Simulation summary

With DFT (LDA), we obtain for an isolated sheet of trigonal HfSSe (P3m1) (thickness of 2 layers) (remark: doubtful) an electron affinity (EA) of 5.3 eV. Calculations on an isolated sheet of rhombohedral InGaSSe (R3m) (thickness of 3 layers) with PBE+D3(BJ) (remark: doubtful) yield an electron affinity (EA) of 4.0 eV. With hybrid DFT (HSE06), we obtain for S substituting for Cl in a sheet of V2Cl3Br3 (8.33% S substitution) (remark: doubtful: the cells may differ in a second way, such as a distortion that only some of them made, so their differences needn't come from the stated change) an electron affinity (EA) of 5.5 eV. In experiments on HfO2 (phase not stated), the electron affinity is 2.5 eV. Calculations on an o-hafnium oxide(100) slab (Pca21) (10.4-Å-thick slab) with AM05 yield an electron affinity (EA) of 2.8 eV. Calculations on neutral Cr on the Si site in a sheet of chromium silicon telluride (supercell of 30 atoms) with HSEsol (remark: doubtful) yield an electron affinity (EA) of 5.0 eV. With r2SCAN+rVV10, we obtain for the (010) surface of TaVO5 (P21/m) (7.5 Å film) an electron affinity (EA) of 5.0 eV. Experiment gives SiO2 (amorphous) an electron affinity of 0.9 eV (298 K). Calculations on an alpha-quartz silica(0001) slab (P3221) (16.3-Å-thick slab) with r2SCAN0+D4 yield an electron affinity (EA) of 3.6 eV. With HSE06@PBE, we obtain for a beta-tin nitride(0001) slab (3.4-Å-thick slab) an electron affinity (EA) of 4.7 eV. In the lab, TiO2 (phase not stated) shows an electron affinity of 4.2 eV (approximate, solar cell photoanode). Calculations on the (010) surface of TiO2 (Pnma) (5.6 Å film) with revPBE yield an electron affinity (EA) of 4.2 eV. Calculations on a tetragonal indium monotelluride(101) slab (I4/mcm) (5.4-Å-thick slab) with HSEsol yield an electron affinity (EA) of 4.0 eV. With DFT-PBE, we obtain for P at a substitutional site in a sheet of carbon (3.12% P substitution) an electron affinity (EA) of 4.2 eV. Calculations on a sheet of CdGeI6 (P312) (2 layers) with PBE+D3 yield an electron affinity (EA) of 5.8 eV. Calculations on a monoclinic potassium yttrium silver oxide KY2AgO4(010) slab (C2/m) (6.8-Å-thick slab) with DFT-PBEsol yield an electron affinity (EA) of 1.5 eV. With DFT-PBEsol, we obtain for a (110) slab of BPC2 (~11 Å slab cut parallel to {112} of the tetragonal parent structure, with Ga occupying the outermost B sites) an electron affinity (EA) of 4.7 eV. Calculations on a trigonal zinc silicon nitride(11-20) slab (P3m1) (4.6-Å-thick slab) with DFT-PBEsol yield an electron affinity (EA) of 4.5 eV. Calculations on an orthorhombic perovskite strontium hafnate(100) slab (Pnma) (11.6-Å-thick slab) with r2SCAN+D3(BJ)-ATM yield an electron affinity (EA) of 1.8 eV. With DFT-PBEsol, we obtain for a neutral Se vacancy (3-fold site) in a sheet of antimony selenide (supercell of 35 atoms) an electron affinity (EA) of 4.6 eV. With HSEsol, we obtain for a rhombohedral Al2PAs(11-20) slab (R3m) (7.9-Å-thick slab) an electron affinity (EA) of 4.1 eV. Calculations on a rhombohedral ZnHgSTe(11-20) slab (R3m) (8.6-Å-thick slab) with DFT-PBE yield an electron affinity (EA) of 4.4 eV. In the lab, GeS (Pnma) shows an electron affinity of 4.11 eV (photoemission ionisation energy minus band gap). Calculations on a sheet of orthorhombic GeS (Pnma) (1 layer) with HSE06@PBE yield an electron affinity (EA) of 3.0 eV. With PBE+D3(BJ), we obtain for an isolated sheet of hexagonal gallium(II) sulfide (P63mc) (thickness of 2 layers) an electron affinity (EA) of 3.9 eV. With DFT-PBE, we obtain for a tetragonal bismuth oxyselenide(101) slab (I4/mmm) (7.4-Å-thick slab) an electron affinity (EA) of 3.1 eV. Calculations on an orthorhombic gold(III) oxide(010) slab (Fdd2) (9.7-Å-thick slab) with DFT-PBEsol yield an electron affinity (EA) of 6.0 eV. With DFT (r2SCAN), we obtain for the (010) surface of In5GaAs6 (Cm) (6.5 Å film) an electron affinity (EA) of 4.3 eV. Calculations on a trigonal magnesium cadmium sulfide MgCdS2(11-20) slab (P3m1) (8.2-Å-thick slab) with PW91 yield an electron affinity (EA) of 4.0 eV. Measurements on Ta2O5 (phase not stated) find an electron affinity of 3.3 eV. Calculations on the (010) surface of Ta2O5 (Cmmm) (19.7 Å film) with DFT (r2SCAN) yield an electron affinity (EA) of 4.6 eV. With DFT (LDA), we obtain for a rhombohedral B2AsSb(11-20) slab (R3m) (3.5-Å-thick slab) an electron affinity (EA) of 4.4 eV. Calculations on a (10-10) slab of potassium tin arsenide KSnAs (approximately 7 Å thick, with Sb on the outermost As sites) with DFT (r2SCAN) yield an electron affinity (EA) of 3.0 eV. Experimentally, SnSe (orthorhombic (GeS-type, Pnma)) has an electron affinity of 4.03 eV ((100) face, photoemission plus optical absorption). With LAK, we obtain for a rock-salt tin selenide(001) slab (6.0-Å-thick slab) an electron affinity (EA) of 2.9 eV. Calculations on the (110) surface of KAg3Se2 (C2/m) (12.7 Å film) with DFT-PBE yield an electron affinity (EA) of 3.3 eV. With AM05, we obtain for an isolated sheet of Zn4Pb3GeO8 (remark: doubtful) an electron affinity (EA) of 1.6 eV. With DFT-PBEsol, we obtain for the (11-20) surface of Hg2STe (R3m) (8.8 Å film) an electron affinity (EA) of 4.5 eV.